FeRh<sub>2</sub>Ga<sub>3</sub> (space group P4/mmm, tetragonal)
functional: DFT-PBEsol
remark: without LO-TO splitting
ω<sub>max</sub>(Γ): 271 cm⁻¹

Sr<sub>2</sub>Ni<sub>4</sub>Si<sub>3</sub> (space group I-4m2, tetragonal)
functional: PET-OMat-S (machine-learned potential)
remark: without LO-TO splitting
ω<sub>max</sub>(Γ): 374 cm⁻¹

ordered MoPdGe<sub>0.5</sub>Si<sub>0.5</sub> (space group Pmc2<sub>1</sub>, orthorhombic)
functional: PET-OMat-S (machine-learned potential)
remark: without LO-TO splitting
ω<sub>max</sub>(Γ): 377 cm⁻¹

CuGa<sub>2</sub>Te<sub>4</sub> (space group P-42m, tetragonal)
functional: PET-OMAD-S (machine-learned potential)
remark: without LO-TO splitting
ω<sub>max</sub>(Γ): 223 cm⁻¹

TiP<sub>2</sub>O<sub>6</sub>F<sub>2</sub> (space group P-3, trigonal)
functional: SevenNet-0+D3(BJ) (machine-learned potential)
remark: without LO-TO splitting
ω<sub>max</sub>(Γ): 1068 cm⁻¹

C<sub>9</sub>H<sub>5</sub>F<sub>3</sub>MoO<sub>3</sub> (space group P1, triclinic)
functional: r²SCAN+D3(BJ)
remark: without LO-TO splitting
ω<sub>max</sub>(Γ): 3270 cm⁻¹
measured: highest zone-centre phonon = 3126 cm⁻¹ (ATR infrared spectroscopy)

AuAlS<sub>2</sub> (space group R3m, rhombohedral)
functional: DFT-PBEsol
remark: without LO-TO splitting
ω<sub>max</sub>(Γ): 458 cm⁻¹

Fe2RhCo2NiGa2 (space group P-4m2)
functional: DFT-r2SCAN
remark: without LO-TO splitting
ω<sub>max</sub>(Γ): 282 cm⁻¹

Hf<sub>2</sub>Se<sub>3</sub> (space group C2/m, monoclinic)
functional: DFT-PBEsol
remark: without LO-TO splitting
ω<sub>max</sub>(Γ): 245 cm⁻¹

C<sub>3</sub>S<sub>8</sub> (space group P-1, triclinic), external pressure of 6 GPa
functional: PET-OMat-S+D3(BJ) (machine-learned potential)
remark: without LO-TO splitting
ω<sub>max</sub>(Γ): 1393 cm⁻¹

TaHf5O12 (space group C2/m)
functional: PET-OMat-S (machine-learned potential)
remark: without LO-TO splitting
ω<sub>max</sub>(Γ): 746 cm⁻¹

cubic antiperovskite Ba<sub>3</sub>SnO
functional: MACE-MPA-0 (machine-learned potential)
remark: without LO-TO splitting
ω<sub>max</sub>(Γ): 127 cm⁻¹